Computed values

zinc tin phosphide (P-4m2, tetragonal), under biaxial strain of +1% in the (001) plane
functional: PBEsol+SOC
theoretical band gap Eg: 0.43 eV
lab value: unstrained ZnSnP2 (I-42d): band gap = 1.45 eV (298 K)

ZnAl2SnO6 (P-3m1)
functional: HSE06+D3(BJ)
theoretical band gap Eg: 0.63 eV

Cd3Zn2Se3STe (Cm, monoclinic)
functional: optB88-vdW
theoretical band gap Eg: 0.28 eV

Cd3PClI2 (Pm)
functional: hybrid DFT (HSE06)
theoretical band gap Eg: 2.04 eV

K2LiScI2Br4 (I4/m, tetragonal), under biaxial strain of -1.5% in the (110) plane
functional: hybrid DFT (HSE06)
theoretical band gap Eg: 4.09 eV

TlHSe (P-1, triclinic)
functional: r2SCAN+rVV10
theoretical band gap Eg: 0.68 eV

HfMoGe (Pnma, orthorhombic), under biaxial strain of +1.5% in the (100) plane
functional: DFT (r2SCAN)
theoretical band gap Eg: 0.00 eV

zinc blende SnGe, under biaxial strain of -0.75% in the (110) plane
functional: hybrid DFT (HSE06)
theoretical band gap Eg: 0.00 eV

LuScTi4Co6 (I4/mmm, tetragonal)
functional: PBEsol+SOC
theoretical band gap Eg: 0.00 eV

3R-MoSe2 (R3m), +1.5% uniaxial strain along [1-100]
functional: DD-RSH-CAM
theoretical band gap Eg: 1.42 eV
lab value: MoSe2 (R3m): optical gap = 1.54 eV (nanostructure, 1 layer, photoluminescence)

Sc2NaCuO4 (R-3m), 2 + 2 superlattice
functional: hybrid DFT (HSE06)
theoretical band gap Eg: 1.67 eV

Pb4CoCuAg2N2 (I4/mmm, tetragonal)
functional: HISS
theoretical band gap Eg: 0.00 eV